Calculated properties

According to HSE06, Br₂ClIn (space group P1, triclinic) has a calculated minimum direct band gap of 4.072 eV.
According to WC, In₂O₆Sr₃ (space group I4/mmm, tetragonal) has a hole effective mass (harmonic mean over directions) of 0.875 m_0.
According to PBEsol+DMFT, hexagonal Fe₃Sn (uniaxial strain ∥ [11̄00]: +0.5%) has a calculated band-gap energy of 0.00 eV.
At the HSE06+BSE level, scandium orthophosphate (space group P2/c, monoclinic) shows a lowest direct exciton binding energy of 0.727 eV, an energy of the first bright exciton of 4.993 eV and a 589 nm refractive index with excitonic contributions included of 2.091.
According to r2SCAN, Na2Cu2SnTe4 (space group C2/m) has a heat of formation of -0.48 eV atom⁻¹.
At the r²SCAN+SOC level, Ti₅Zn (space group P6̄m2, hexagonal) shows a heat of formation of 0.00 eV atom⁻¹.
At the HSE06 level, Ti3WPd2 (space group Cmmm) (at 4.5 GPa) (remark: without LO-TO splitting) shows an ω_max(Γ) of 278 cm-1.
According to PET-OMat-S+D3(BJ) (machine-learned potential), BeSeTeZn (space group Pmm2, orthorhombic) (uniaxial strain ∥ [001]: +0.5%) has an average volume per atom of 22.2 Å³ per atom.
At the PET-OMat-S (machine-learned potential) level, MgAu2Ga (space group P4/mmm) shows an average volume per atom of 17.6 Å³ per atom. When MgAu2Ga (P63/mmc) is measured, the volume is 17.91 Å³/atom (297 K, diffraction).
At the PBEsol level, eta-Ti3N2 (space group R-3m) (at 4.5 GPa) shows a frequency of the lowest Γ-point optical mode (negative values denote imaginary frequencies) of 140.0 cm-1.
At the PET-MAD-S 1.6 (machine-learned potential) level, At₃Ca₅P₃Sr (space group Cm, monoclinic) shows an average volume per atom of 32.2 Å³ per atom.
At the PBEsol+DMFT level, zinc-blende cobalt mononitride (uniaxial strain ∥ [110]: -3%) shows a largest paramagnetic-state d-shell local moment at long times of 0.280 μB, a highest instantaneous on-site magnetic moment of the d electrons of 1.640 μB and a quasiparticle mass renormalization of 1.456.
At the r2SCAN level, Br₅ClGe₂Sr (space group Cm, monoclinic) shows a hole effective mass (harmonic mean over directions) of 1.681 m_0.
According to PET-OMAD-S+D3(BJ) (machine-learned potential), copper aluminum telluride (space group Pm, monoclinic) (1.5 GPa) (remark: doubtful; without LO-TO splitting) has an ω_max(Γ) of 366 cm-1.
According to r2SCAN, Pd3Sn (space group Pmmn) has a unit cell dimension a of 4.628 Å, a unit-cell parameter b of 5.758 Å, a c lattice constant of 4.804 Å, a density ρ of 11.36 g/cm^3 and an average nearest-neighbour interatomic distance of 2.787 Å.
According to PBEsol, CaTiNi2 (space group P4/mmm) has a heat of formation of -0.24 eV atom⁻¹.
At the MN15-L level, S₄Se₂Sn₂Zr (space group Cm, monoclinic) (under biaxial strain of +1.5% in the (010) plane, other dimensions fixed) shows a calculated band-gap energy of 0.91 eV.
At the CHGNet 0.3.0 (machine-learned potential) level, Co₂Ir₃Ti₃ (space group P6̄2m, hexagonal) (uniaxial strain ∥ [0001]: -1.2%) shows a frequency of the lowest Γ-point optical mode (negative values denote imaginary frequencies) of 51.77 cm-1.
According to HSE06+D3(BJ), H₄LiNS₄W (space group I4̄, tetragonal) has an average volume per atom of 16.0 Å³ per atom.
At the HSE06+D3 level, F (space group C2/m) (at 3 GPa) shows an average volume per atom of 12.4 Å³ per atom.
According to r2SCAN, TaNbBi2 (space group Pmm2) (-1% biaxial strain in the (010) plane) (remark: without LO-TO splitting) has an ω_max(Γ) of 210 cm-1.
At the MS0 level, Pt₄Ta (space group I4/m, tetragonal) shows a calculated band-gap energy of 0.00 eV.
According to HSE06, InLuO₈V₂ (space group I4̄, tetragonal) has a frequency of the lowest Γ-point optical mode (negative values denote imaginary frequencies) of 118.3 cm-1.
According to LDA, Sn3Pb (space group Pm-3m) has an average volume per atom of 26.5 Å³ per atom.